First-principles data

When InGaS2 (space group P-6m2) (+2% biaxial strain in the (0001) plane, other dimensions held) is calculated with PBE+D3(BJ), the calculated energy gap is 0.73 eV.

When monoclinic InAuS₃ (space group No. 15) is calculated with HSE06@PBE, the calculated energy gap is 1.30 eV.

We ran DFT (PBEsol) on monoclinic TaNbO₅ (space group No. 6) and found that its calculated energy gap is 1.78 eV.

We ran PBE0 on trigonal InAl₂Sb₃ (space group No. 156) (+1.5% strain along the [1-100] axis, no transverse cell relaxation) and found that its calculated energy gap is 1.61 eV.

Measurements on ZnF2 (P42/mnm) find a band gap of 7.0 eV. When trigonal ZnF₂ (space group No. 152) is calculated with GW (G₀W₀@PBE), the calculated energy gap is 7.53 eV.

Experiment gives TaO2F (perovskite-type with empty A site, Pm-3m) a band gap of 4.1 eV (powder, diffuse reflectance). We ran HSE06@PBE on TaO2F (space group P4/mmm) and found that its calculated energy gap is 3.40 eV.

When trigonal Ge₂S₂TeSe (space group No. 156) is calculated with HSE06 hybrid DFT, the calculated energy gap is 0.00 eV.

When Sb2SeTe2 (R-3m) is measured, the band gap is 0.34 eV (296 K, optical transmission). When tetradymite-type Sb₂SeTe₂ (space group No. 166) is calculated with r2SCAN meta-GGA, the calculated energy gap is 0.00 eV.

When monoclinic ordered NiGe₀.₂₅Si₀.₇₅ (space group No. 6) ((010)-plane biaxial strain: +2.4%) is calculated with DFT-LDA, the calculated energy gap is 0.00 eV.

We ran HSE06@PBE on monoclinic Mg₄CdZnAs₄ (space group No. 6) (-1.5% biaxial strain parallel to (100), zero out-of-plane strain) and found that its calculated energy gap is 1.02 eV.

We ran PBE+D4 on trigonal ordered Ga₀.₅Al₀.₅As (space group No. 156) (pressure: 0.5 GPa) and found that its calculated energy gap is 0.77 eV.

In experiments on In0.5Ga0.5P (alloy, F-43m), the band gap is 1.85 eV (direct). We ran DFT-LDA on trigonal ordered In₀.₅Ga₀.₅P (space group No. 156) and found that its calculated energy gap is 0.30 eV.

When Sn2Ge2Se3Te (space group Pm) (-0.8% uniaxial strain along [010]) is calculated with GW (G₀W₀@PBE), the calculated energy gap is 0.50 eV.

We ran r2SCAN meta-GGA on monoclinic PtTa₂P₃F₃ (space group No. 8) and found that its calculated energy gap is 0.52 eV.

We ran r2SCAN meta-GGA on AuFeTe2 (space group P-3m1) and found that its calculated energy gap is 0.00 eV.

We ran r2SCAN meta-GGA on a nanosheet of Sb₂Ge₃O₉ (+1.5% in-plane uniaxial strain perpendicular to the shortest lattice vector, other dimensions fixed) and found that its calculated energy gap is 4.67 eV.